DFT results

At the EAM (force field) level, PdAu [R-3m] shows an atomic volume of 15.8 Å3/atom.

According to DFT (r2SCAN), Ti2RhN [R-3m] has a mean density of states in a window of roughly ±0.2 eV centred on EF of 0.769 states/eV per atom, an average band velocity magnitude at EF of 3.128 10⁵ m/s, a polarization-averaged intraband plasma energy of 4.508 eV, a basal-plane Drude plasma energy ħω_p of 5.037 eV, a ħω_p,c of 3.196 eV and a direction-averaged resistivity scaling figure of merit (ρ0λ) of 8.496 10⁻¹⁶ Ω m².

At the DFT (PBEsol) level, K2Na2STe [P4mm] shows an ε(0) of 10.5.

At the DFT (r2SCAN) level, Rh7Al [Fm-3m] shows a density of 11.36 g cm⁻³, a mean nearest-neighbour distance of 2.683 Å, a unit-cell parameter a of 7.588 Å and an average Rh-site bond length (12 nearest neighbors) of 2.683 Å.

According to optPBE-vdW, MgCu2GeTe4 [I-42m] (pressure: 6 GPa) has an atomic volume of 26.7 Å3/atom.

At the r2SCAN+SOC level, BaAgAuS2 [Cmme] shows a hole effective mass (harmonic mean over directions) of 0.382 mₑ.

According to HSE03, Al2BAs3 [Imm2] has a calculated electronic band gap of 1.26 eV.

At the hybrid DFT (HSE06) level, Ga4AlInAs2Sb4 [C2] shows a hole effective mass (harmonic mean over directions) of 0.100 mₑ and a mixing energy relative to Ga2AlAsSb2 and Ga2InAsSb2 in the Imm2 structure of -0.319 meV/atom.

According to hybrid DFT (HSE06), Na2TaNbO6 [Imm2] has a calculated electronic band gap of 3.60 eV.

At the rVV10 level, GeInSbSe [P3m1] (on the lattice of GeGaSbSe) shows a min. optical phonon freq. at Γ (imag. as negative) of 39.59 cm-1.

According to HSE03, Sn5PbTe6 [P-31m] has a mean density of states in a window of roughly ±0.4 eV centred on EF of 0.156 states/eV per atom, a highest phonon frequency at q = 0 for the cell used in the calculation of 130.1 cm-1 and a mixing energy relative to PbTe and SnTe in the P63/mmc structure of 1.676 meV/atom.

According to DFT (LDA), GeCrTe3 [R-3] has a highest spin moment of any atom of 3.510 μB. When it is measured, the ordered moment is 3 μB (layered van der Waals crystal, ferromagnetic, single crystal, for Cr, 10 K, magnetization).

According to optB86b-vdW+SOC, TiNiRu5 [P4/mmm] has a mean density of states in a window of roughly ±0.2 eV centred on EF of 1.278 states/eV per atom.

At the LAK level, ordered TaW0.5Mo1.5 [P4/mmm] shows an atomic volume of 17.0 Å3/atom.

At the DFT (r2SCAN) level, CoMnCr4Se8 [F-43m] (remark: not the ground state) shows a density of 5.347 g cm⁻³, a mean nearest-neighbour distance of 2.484 Å, a unit-cell parameter a of 10.58 Å and an average Co-site bond length (4 nearest neighbors) of 2.437 Å.

At the AM05 level, TaZr2W3C3 [P3m1] (remark: doubtful: it includes the strain energy of another functional's geometry) shows a formation energy per atom of -0.38 eV/atom.